Calculated properties

orthorhombic HfZrNb$_2$N$_4$ (Pmm2), +1% biaxial strain in the (001) plane / r²SCAN / longest distance from Nb to its first shell of neighbours 2.258 Å / strain normal to the (001) plane -0.575 %
Pd4Au3Ag2Sn3 (P-3m1), -2.4% biaxial strain in the (11-20) plane / PET-OMat-S (machine-learned potential) / energy relative to the unstrained cell 9.135 meV/atom / mean in-plane stress, positive in tension -3.619 GPa
monoclinic GaAlS$_3$ (Cc), -1.5% biaxial strain in the (001) plane / GGA-PBEsol / energy relative to the unstrained cell 2.470 meV/atom / mean in-plane stress, positive in tension -1.172 GPa
trigonal ordered ZnS$_{0.75}$Se$_{0.25}$ (P3m1), -1% biaxial strain in the (0001) plane / GGA-PBE / lattice constant a 3.861 Å / lattice constant c 25.68 Å / density 4.374 g/cm³ / mean distance to the nearest neighbour 2.365 Å / shortest distance from S to its first shell of neighbours 2.348 Å / longest distance from S to its first shell of neighbours 2.363 Å
SbFeO3 (R3c), spins alternating (0001) planes / PW91 / net moment 0.0 μB/atom
cubic MoZn$_7$ (Fm$\bar{3}$m) / GGA-PBEsol / density of states within about 0.2 eV of the Fermi level 0.298 states/eV per atom
tetragonal LaRu$_2$As$_2$ (I4/mmm) / PW91 / density of states within about 0.2 eV of the Fermi level 0.503 states/eV per atom
monoclinic K$_2$SnGeCl$_6$ (Pm) / DFT-LDA / mean electron mass 0.83 m_e
CdSn$_5$O$_6$, 2D form / GGA-PBEsol / computed band gap 1.6 eV
α-titanium / GFN1-xTB (tight binding) (remark: without LO-TO splitting) / top optical phonon 307 cm-1
monoclinic In$_2$Ga$_2$P$_3$Bi (Cm) / r²SCAN (remark: doubtful: it includes the strain energy of another functional's geometry) / energy of formation -0.2 eV/atom
trigonal Te (P3121) / RPBE+D3 (remark: doubtful: the gap is so narrow that the bands may be crossed or inverted) / computed band gap 0.1 eV; vs observed: band gap = 0.33 eV